First-principles data

CoIr₃ in P4/mmm, tetragonal by LDA (VWN) → net magnetization 0.00 μ_B/atom
VCoSb in F4̄3m, cubic, at p = 2.5 GPa by WC → net magnetization 0.33 μ_B/atom; vs observed: VCoSb (C1b, F-43m) at ambient pressure: saturation moment per atom = 0.06 μB (annealed at 850 C, weak itinerant ferromagnet, static magnetization)
K₂NiF₂Br₂ in C2/m, monoclinic by HSE → net magnetization 0.29 μ_B/atom
BaVZnF₆ in P312, trigonal by ωB97X → net magnetization 0.33 μ_B/atom
Heusler Co₂MnSb, at p = 3 GPa by DFT-LDA → net magnetization 1.35 μ_B/atom
Ru₂Co₂Ni in P2/m, monoclinic by r²SCAN → net magnetization 0.95 μ_B/atom
Sr2FeTaO6 in Fm-3m by PBEsol+SOC (remark: not the ground state) → net magnetization 0.48 μ_B/atom
MnIr3 in P4/mmm by PBEsol+SOC (remark: not the ground state) → net magnetization 0.00 μ_B/atom
IrPtRu₂Ni₄Si₄ in I4mm, tetragonal by TPSS → net magnetization 0.10 μ_B/atom
FeSi in P6/mmm, on the lattice of FeGe by r²SCAN → net magnetization 1.06 μ_B/atom; vs observed: unstrained FeSi (phase not stated): saturation moment per atom = 0.1 μB (5 K, disordered alloy, per Fe atom, magnetisation measurements)
MgFeNi₂C in P4/mmm, tetragonal by MS-PBEl → net magnetization 0.35 μ_B/atom
manganese aluminum boride MAB phase in Cmmm, orthorhombic, +2% axial strain along [100] at fixed cross-section by r²SCAN → net magnetization 0.19 μ_B/atom
full-Heusler TiCo₂Ge by vdW-DF-cx → net magnetization 0.42 μ_B/atom; vs observed: saturation moment per atom = 0.4975 μB (polycrystal, 2 K, SQUID-VSM saturation magnetization)
TaWV₂S₈ in Pmm2, orthorhombic, +2.4% biaxial strain parallel to (010) by HSEsol → net magnetization 0.24 μ_B/atom
Mn₂BiS in R3̄m, rhombohedral by AM05+SOC → net magnetization 2.10 μ_B/atom
iron monostannide (FeSn) in Cmmm, orthorhombic by DFT-LDA → net magnetization 1.06 μ_B/atom
ordered Mo₀.₅W₀.₅F₅ in P1̄, triclinic by r2SCAN+rVV10 → net magnetization 0.17 μ_B/atom
CdNiC₂O₆ in R3̄, rhombohedral, +2% biaxial strain parallel to (0001) by r2SCAN+rVV10 → net magnetization 0.20 μ_B/atom
FePt in P4/mmm, on the lattice of TaPt by r2SCAN-L → net magnetization 1.73 μ_B/atom; vs observed: unstrained FePt (P4/mmm): net moment = 1.7 μB/atom
ordered VTe₁.₇₅Se₀.₂₅ in P3m1, trigonal by HSEsol → net magnetization 0.46 μ_B/atom
BaNi₂Pb₂O₇ in I4/mmm, tetragonal by r2SCAN+rVV10 (remark: not the ground state) → net magnetization 0.33 μ_B/atom
MnRu2Al in R-3m by AM05 → net magnetization 0.00 μ_B/atom
NaRhF₆ in R3̄, rhombohedral, -0.8% biaxial strain parallel to (0001) by MS0 → net magnetization 0.25 μ_B/atom
CuFe in Cmmm, orthorhombic by GGA-PBEsol → net magnetization 1.25 μ_B/atom; vs observed: CuFe (alloy, Fm-3m): saturation moment per atom = 1.162 μB (0 K, saturation magnetization)
Ni₄Ag in C2/m, monoclinic by GGA-PBEsol → net magnetization 0.47 μ_B/atom
Mn5Si in R32 by r²SCAN → net magnetization 2.89 μ_B/atom
Cs2KMoI6 in Fm-3m by DD-r2SCANH → net magnetization 0.30 μ_B/atom
Ti4PdAg3 in P4/mmm, on the lattice of Sc4PdAg3 by GGA-PBEsol → net magnetization 0.49 μ_B/atom
antiperovskite Co₃ZnC by DFT-LDA → net magnetization 0.17 μ_B/atom
Fe₂AlGe in P4/mmm, tetragonal by GGA-PBEsol → net magnetization 0.05 μ_B/atom
MnCo₂Ge in Fm3̄m, cubic by GGA-PBEsol → net magnetization 1.25 μ_B/atom; vs observed: saturation moment per atom = 1.28 μB (L21, spontaneous magnetisation at 4.2 or 5 K)
Sb₂CrO₂Te₃ in I4/mmm, tetragonal, in the unit cell of Sb₂CrO₂Se₃ by GGA-PBEsol → net magnetization 0.35 μ_B/atom